Simulation summary

We ran GGA-PBEsol on Ru3Pt in I4/mmm (on the lattice of Co3Pt) and found that its calculated band gap is 0.00 eV.

We ran r²SCAN on Tl3RbI4 in No. 65 and found that its calculated band gap is 2.78 eV.

We ran r2SCAN+SOC on Sn2NiU in No. 129 (remark: not the ground state) and found that its calculated band gap is 0.00 eV.

We ran HSEsol+SOC on Al3CuNiPdZr3 in No. 174 and found that its calculated band gap is 0.00 eV.

When Mo8W2Nb in No. 12 (biaxial ε_∥ = -1.2%, (001) plane) is calculated with r²SCAN, the calculated band gap is 0.00 eV.

When ordered Hf0.5Ti2.5Sn2 in No. 83 (biaxial ε_∥ = +1.5%, (001) plane) is calculated with HSEsol, the calculated band gap is 0.00 eV.

We ran LDA on C3Br3N3 in No. 15 (cell parameters taken from C3Cl3N3) and found that its calculated band gap is 2.82 eV.

We ran HSE06 on Cd3Hg2SnSe6 in No. 5 and found that its calculated band gap is 0.00 eV.

When MoTaS4 in P-6m2 (-1.5% uniaxial strain along [0001]) is calculated with GW (G0W0 from PBEsol), the calculated band gap is 0.00 eV.

As measured, TiO2 (anatase, I41/amd) has a band gap of 3.2 eV (bulk). When TiO2 in P6222 (started as P3221) is calculated with GGA-PBEsol, the calculated band gap is 3.41 eV.

Experiment gives MoMgBa2O6 (Fm-3m) a band gap of 2.7 eV (powder, diffuse reflectance). When MoMgBa2O6 in No. 123 (ordered, space group P4/mmm, 33% unlike pairs) is calculated with TPSS, the calculated band gap is 0.00 eV.

When BiAgBaS3 in No. 11 is calculated with HSE06, the calculated band gap is 1.94 eV.

We ran r2SCANh on MgAsF5 in No. 71 and found that its calculated band gap is 3.14 eV.

When C14H18Ag2Cl4N2 in No. 12 is calculated with HISS, the calculated band gap is 1.44 eV.

We ran GW (G0W0 from r2SCAN) on BeCdSiO4 in I-4 (on the lattice of BeCdGeO4) and found that its calculated band gap is 5.07 eV.

When Bi2Si3O9 in No. 176 (biaxial ε_∥ = -0.75%, (10-10) plane) is calculated with B3PW91, the calculated band gap is 5.35 eV.

We ran GGA-PBEsol on MnCaNa2P2O8 in No. 164 and found that its calculated band gap is 1.96 eV.

When PdAgPt4Ge2 in No. 8 is calculated with OFR2, the calculated band gap is 0.00 eV.

We ran r²SCAN on FeCuBr2I2 in No. 1 and found that its calculated band gap is 0.85 eV.

When ZrSrP2O8 in No. 164 is calculated with HSE06, the calculated band gap is 5.53 eV.

Measurements on unstrained LiBi4Nb3O14 (C2/c) find a band gap of 3.0 eV (UV-visible spectra). When LiBi4Nb3O14 in C2/c (+4.5% shear strain between [001] and [010]) is calculated with vdW-DF3-opt1, the calculated band gap is 2.92 eV.

We ran r2SCAN+rVV10 on Ga2B2N3P in No. 160 (cell parameters taken from In2B2N3P) and found that its calculated band gap is 0.00 eV.

When MgPb2SSe2 in No. 107 is calculated with GW (G0W0 from HSE06), the calculated band gap is 1.86 eV.

We ran LDA on NiPt2RuMo4 in No. 38 and found that its calculated band gap is 0.00 eV.

When Co7Cu2Ru3 in No. 156 (cell parameters taken from Ru3Al2Co7) is calculated with r²SCAN, the calculated band gap is 0.00 eV.

When PbS3 in No. 11 (3 GPa) is calculated with HSE06 (remark: doubtful), the calculated band gap is 0.21 eV.

When SnCdAg2TeS2Se in No. 8 (+2.4% strain along the [010] axis, no transverse cell relaxation) is calculated with HSE06, the calculated band gap is 0.80 eV.

When C5H4Br2OS2 in No. 15 (1 GPa) is calculated with GW (G0W0 from PBE), the calculated band gap is 4.14 eV.

We ran GLLB-SC on CaBaPCl in No. 160 and found that its calculated band gap is 3.08 eV.

When ordered SnCdSe0.25S0.25Te1.5 in No. 2 (cell parameters taken from Sn4Ge4SeSTe6) is calculated with HSE06, the calculated band gap is 0.00 eV.

We ran GW (G0W0 from r2SCAN) on HgZn3S4 in P3m1 (+1% biaxial strain in the (0001) plane) and found that its calculated band gap is 1.93 eV.

When PtVTi2N in No. 123 (biaxial ε_∥ = -1.5%, (110) plane) is calculated with LDA (VWN), the calculated band gap is 0.00 eV.